Calculated properties

rSCAN run on TaBiBa₂O₆ [Pmm2, no. 25], -1% strain applied along the [010] axis finished: calculated E_gap = 2.16 eV [experiment: TaBiBa2O6 (R-3): band gap 3.2 eV (film, 40 nm, optical absorption)]
r²SCAN run on SrCd6ZnAg3 [Amm2], at 2 GPa finished: longest center-to-vertex distance in the Cd coordination polyhedron = 3.469 Å, volumetric change = -3.037 %
rVV10 run on C₄S₆ [P2₁/c, no. 14] finished: calculated direct gap Eg,dir = 1.426 eV
PBEsol run on Zn₄Au₅Ge [P4/mmm, no. 123] finished: E_f = -0.15 eV per atom
rev-vdW-DF2 run on WV₂N₃ [P3, no. 143] finished: density of states within about 0.4 eV of the Fermi energy = 0.618 states/eV per atom
PET-OMat-S (machine-learned potential) run on Ag₂Pd₅Sb [I4/mmm, no. 139] finished: average volume per atom = 16.5 Å³/atom
PBEsol+SOC run on CoMnYGe₂ [I4̄m2, no. 119] finished: net magnetic moment μ = 0.48 μB per atom
r²SCAN run on Ni₂CoRu₅ [I4/mmm, no. 139], at 8 GPa finished: density of states within about 0.2 eV of the Fermi energy = 1.015 states/eV per atom, spin polarisation in the vicinity of the Fermi level = 4.47 %, highest spin moment of any atom = 1.651 Bohr magnetons
HSE06 run on TiZrHf₂O₈ [C2/m, no. 12] finished: calculated E_gap = 4.18 eV
r²SCAN run on Rb2VBr5 [I4mm], -1.6% uniaxial strain along [001] finished: spin polarisation in the vicinity of the Fermi level = 100 %, highest spin moment of any atom = 1.968 Bohr magnetons, E_strain = 0.276 meV per atom, σ (uniaxial, tension positive) = -0.135 GPa
LDA run on CrCsO₂ [Fd3̄m, no. 227] finished: net magnetic moment μ = 0.75 μB per atom
PBEsol run on EuCo4P3 [P4/mmm], -2% biaxial strain in the (001) plane finished: net magnetic moment μ = 0.85 μB per atom
PET-OMAD-S (machine-learned potential) run on TlTe₂ [C2/m, no. 12] finished: softest optical mode frequency at q = 0 (negative if unstable) = 31.95 1/cm
DD-r2SCANH run on Kr [Fm-3m] finished: calculated direct gap Eg,dir = 12.07 eV, median energy of optical transitions = 17.75 eV [experiment: Kr (solid, Fm-3m): band gap 11.7 eV (20 K, optical absorption)]
r²SCAN run on Ag₃RhLi₄ [R3̄m, no. 166] finished: compression modulus = 60 GPa
Stillinger-Weber (force field) run on Hg₄SSe₃ [P3m1, no. 156] finished: softest optical mode frequency at q = 0 (negative if unstable) = 32.07 1/cm
MACE-MPA-0+D3(BJ) (machine-learned potential) run on Na₂H₄ScO₄Cl [P4/nmm, no. 129] finished: isotropic shear modulus μ (Hill approximation) = 8.21 GPa, Young's modulus (Voigt–Reuss–Hill average) = 22.51 GPa, elastic stiffness coefficient c11 = 31.28 GPa, elastic stiffness coefficient c12 = 26.93 GPa, elastic stiffness coefficient c13 = 26.68 GPa, elastic stiffness coefficient c33 = 40.28 GPa
PET-OMat-S (machine-learned potential) run on Ni₃Pt₂Co₂ [R3̄m, no. 166], uniaxial strain ∥ [11̄00]: -3.6%, transverse dimensions constant finished: E_strain = 20.93 meV per atom, σ (uniaxial, tension positive) = -15.62 GPa
r²SCAN run on VMoB2 [Pm] finished: unit-cell parameter a = 3.100 Å, cell length b = 3.025 Å, lattice constant c = 4.408 Å, crystallographic density Dx = 7.228 g/cm^3, average nearest-neighbor distance = 2.046 Å
LDA run on CoPt7Si2 [I4/mmm] finished: E_f = -0.43 eV per atom
r²SCAN run on Cu₂VGe [I4/mmm, no. 139], +1% strain applied along the [110] axis finished: average volume per atom = 13.0 Å³/atom
r²SCAN run on Hf3TaBi2As2 [P3m1] finished: average volume per atom = 21.9 Å³/atom
EAM (force field) run on WPt4 [I4/m] finished: softest optical mode frequency at q = 0 (negative if unstable) = 86.09 1/cm
HSE06 run on GaInCuAgSe₄ [I4̄, no. 82], ε_biax = +3% in the (100) plane finished: average volume per atom = 25.5 Å³/atom
optB88-vdW+U run on RuBaAs [P4/nmm, no. 129] finished: density of states within about 0.2 eV of the Fermi energy = 0.763 states/eV per atom
HSE06 run on In₃S₄ [P4̄3m, no. 215] finished: calculated E_gap = 0.00 eV
LDA run on C₈H₄Br₂O₂ [C2/c, no. 15] finished: E_f = -0.16 eV per atom
rev-vdW-DF2 run on Cu3TaS3Te [R3m], +2% uniaxial strain along [1-100], other dimensions held finished: effective mass of electrons = 1.15 mₑ
r²SCAN run on phi-In₂Ag [I4/mcm, no. 140], uniaxial strain ∥ [110]: +1.5%, transverse dimensions constant finished: average nearest-neighbor distance = 2.942 Å, shortest In–neighbor distance in the first coordination shell = 2.969 Å, longest center-to-vertex distance in the In coordination polyhedron = 3.722 Å
MN12-SX run on Mo3Cr2 [P4/mmm], +2.4% uniaxial strain along [001] finished: calculated E_gap = 0.00 eV
B1WC run on BT2 (BaTi₂O₅) [Pnma, no. 62] finished: calculated direct gap Eg,dir = 4.497 eV
HSE06+D3 run on C₁₈H₁₀S₄ [P1̄, no. 2], at 8 GPa (remark: doubtful: the cell isn't fully relaxed) finished: calculated direct gap Eg,dir = 1.230 eV